Calculated properties

Task: estimate the r²SCAN+rVV10 result for Sn3S3Se2Te (P3m1) (+1.6% biaxial strain in the (0001) plane, other dimensions held) (remark: doubtful: the average over energy may be far from the value at the Fermi level itself, and can even change the other way).
Answer: electronic DOS in a window of about ±0.2 eV centered on the Fermi energy 0.132 states/eV per atom

Task: estimate the HSE result for Ba3MoO6 (C2/m).
Answer: calculated E_g^dir 3.786 eV and harmonic average of the effective mass of holes over crystal directions 1.750 mₑ

Experiment gives unstrained Sr3SiO (Pnma) a band gap of 0.84 eV (powder, diffuse reflectance).
Task: estimate the GLLB-SC result for Sr3SiO (Imma) (-0.5% isotropic strain within the (100) plane).
Answer: calculated E_g^dir 0.976 eV

Task: estimate the r²SCAN+D3(BJ) result for SbOCl3 (C2/m).
Answer: mass density 3.558 g/cc, average nearest-neighbor distance 2.205 Å, a-axis lattice constant 12.56 Å, lattice parameter b 3.783 Å, unit-cell parameter c 10.93 Å and β angle of the conventional unit cell 118.7 °

Q: What does GGA-PBEsol give for Mg2Cd2ZnSe5 (Imm2)?
A: The harmonic average of the effective mass of holes over crystal directions is 0.327 mₑ, the Hill shear modulus is 16.85 GPa, the E_VRH is 45.68 GPa, the median optical transition energy is 5.234 eV and the Poisson's ratio (Voigt–Reuss–Hill average) is 0.355.

Q: What does GGA-PBEsol give for ScTiCu (Cmmm)?
A: The longitudinal sound speed in the polycrystalline material is 5.478 km s⁻¹, the transverse elastic wave velocity in the polycrystal is 2.837 km s⁻¹ and the Debye temperature from elastic constants is 370.1 K.

Task: estimate the GAM result for BaLaNiPO6 (Cm).
Answer: net magnetic moment μ 0.20 μB per atom

Q: What does r²SCAN give for Y2NiCu (P21/m)?
A: The ΔH_f is -0.34 eV per atom.

In the lab, ZnSe (cubic, F-43m) shows a density of 5.26 g/cm³.
Q: What does r²SCAN give for ZnSe (P63/mmc)?
A: The mass density is 6.321 g/cc, the average nearest-neighbor distance is 2.667 Å, the a-axis lattice constant is 3.780 Å, the unit-cell parameter c is 6.129 Å and the shortest interatomic distance involving Zn is 2.667 Å.

Q: What does r²SCAN give for CsIBr6 (P-1) (input structure in space group P-1)?
A: The a-axis lattice constant is 5.546 Å, the lattice parameter b is 7.187 Å, the unit-cell parameter c is 8.762 Å, the mass density is 3.820 g/cc, the average nearest-neighbor distance is 2.748 Å and the shortest interatomic distance involving Cs is 3.718 Å.

Q: What does r²SCAN give for PbCd4Se5 (Imm2) (-4.5% axial strain in the [001] direction)?
A: The E_strained − E_unstrained is 2.930 meV/atom and the uniaxial stress (tension positive) is -0.567 GPa.

Q: What does MS-PBEl give for LiPtPd2 (P4/mmm)?
A: The average volume per atom is 14.0 Å3/atom.